Simulation summary

Formula & Space group & Case & Theory & Result & experiment \\
\hline
Ga$_{4}$STe$_{3}$ & P3m1 & under biaxial strain of -3% in the (0001) plane & PET-OMat-S+D3(BJ) (machine-learned potential) & lowest optical phonon at the zone centre (negative if imaginary) 18.60 cm⁻¹ & - \\
MgHfTa2O8 & C2 & +1% uniaxial strain along [001] & SevenNet-l3i5 (machine-learned potential) & energy relative to the unstrained cell 0.998 meV/atom; uniaxial stress, positive in tension 2.834 GPa & - \\
MgO$_{3}$Zn$_{2}$ & P3m1 & - & PBEsol & energy of formation -1.89 eV/atom & - \\
B2 AlRu & - & - & PBEsol & volume 13.2 Å³/atom & volume 13.39 Å³/atom (diffraction) \\
HfTaC2 & R-3m & - & PBE & density of states within about 0.2 eV of the Fermi level 0.221 states/eV per atom & - \\
Cd$_{3}$MgS$_{4}$ & Amm2 & - & PBE+D3(BJ) & energy of formation -0.90 eV/atom & - \\
CoF$_{4}$In & P2$_{1}$/c & - & PBE+U & lattice constant a 7.862 Å; lattice constant b 5.660 Å; lattice constant c 7.840 Å; β of the conventional cell 100.6 ° & - \\
Cu$_{2}$GaInO$_{4}$ & P$\bar{3}$m1 & - & SCAN & calculated smallest direct gap 1.454 eV & - \\
Ba2LaTaO6 & R-3 & at 4 GPa & PBE0@PBE & calculated band gap 6.12 eV & - \\
Hf3Si3N8 & R3 & - & r2SCAN+rVV10 & calculated smallest direct gap 3.210 eV & - \\
orthorhombic Cu$_{2}$GeMnS$_{4}$ & - & - & TASK & net moment 0.62 μB/atom & - \\
alpha-sodium aluminate & R$\bar{3}$m & +1% uniaxial strain parallel to [1$\bar{1}$00] & PBE+D3 & energy relative to the unstrained cell 0.877 meV/atom; uniaxial stress, positive in tension 2.946 GPa & - \\
Co$_{2}$GeSi & P2$_{1}$ & [010]–[001] shear strain: +2.25% & PBEsol & calculated band gap 0.00 eV & - \\
Mg$_{4}$Se$_{3}$Te & P$\bar{4}$3m & - & HSE06@PBE & calculated band gap 2.95 eV & - \\
sinoite (disilicon dinitride oxide) & - & - & PBE & calculated smallest direct gap 5.170 eV & - \\
lithium indium telluride & R3m & - & r2SCAN & volume 33.1 Å³/atom & - \\
chalcopyrite CuGaSe2 & I-42d & +0.5% uniaxial strain along [110] & PBEsol & energy relative to the unstrained cell 0.141 meV/atom; uniaxial stress, positive in tension 0.423 GPa & - \\
PdRu & P4/mmm & - & revTPSS & density of states within about 0.2 eV of the Fermi level 1.505 states/eV per atom; mean Fermi velocity 3.859 10⁵ m/s & - \\
CsF$_{4}$Mn & P4/n & - & PBE+U & largest spin moment on one atom 3.870 μB & ordered moment 4 μB (for Mn, 2.2 K, neutron powder diffraction) \\
CrMo$_{3}$N$_{4}$ & P$\bar{3}$m1 & -0.8% uniaxial strain parallel to [1$\bar{1}$00] & MACE-MPA-0 (machine-learned potential) & volume 9.6 Å³/atom & - \\
CoIrNi$_{2}$Si$_{4}$ & Pm & - & PET-OMat-S (machine-learned potential) & energy of formation -0.54 eV/atom & - \\
C$_{2}$O$_{8}$SiSn & Immm & - & PBEsol & energy of formation -1.04 eV/atom & - \\
aluminum hydride & R$\bar{3}$c & - & PBE & energy of formation 0.00 eV/atom & formation enthalpy -12 kJ/mol (298 K, calorimetry) \\
CoGe$_{2}$NiSi$_{2}$ & R$\bar{3}$m & - & PBEsol & lattice constant a 3.865 Å; lattice constant c 19.09 Å; density 6.436 g/cm³; mean distance to the nearest neighbour 2.341 Å & - \\
Se$_{10}$Ta$_{3}$V & Amm2 & - & PBEsol & volume 31.2 Å³/atom & - \\
molybdenum mononitride & P6$_{3}$/mmc & at p = 4 GPa & PBE & density of states within about 0.2 eV of the Fermi level 0.387 states/eV per atom & - \\
AgCuSnBi & P3m1 & - & MACE-MPA-0 (machine-learned potential) & shear modulus (Hill average) 15.92 GPa; Young's modulus (Hill average) 43.31 GPa; elastic constant C11 72.40 GPa; elastic constant C12 46.62 GPa; elastic constant C13 38.72 GPa; elastic constant C33 71.85 GPa & - \\
As$_{5}$Ca$_{4}$Ni$_{5}$ & Cmcm & - & PBE & volume 18.3 Å³/atom & - \\
Co2Ru2O7 & Fd-3m & - & PBE+U & calculated gap between filled and empty bands at the mesh's k-points, which can be wider than the band gap (0 if under 0.1 eV) 0.00 eV & - \\
Heusler MnCo2Ga & Fm-3m & - & PBEsol & density 9.013 g/cm³; mean distance to the nearest neighbour 2.439 Å; lattice constant a 5.633 Å; mean distance from the Ga site to its 8 nearest neighbours 2.439 Å & a = 5.77 Å (L21, 298 K) \\
TaSbO5 & Pm & - & AM05 & hole mass (harmonic mean over directions) 1.988 m_e & - \\
Sn4Ge2Se3Te3 & P2/m & at 8 GPa & PET-MAD-S 1.6 (machine-learned potential) & volume 24.7 Å³/atom & - \\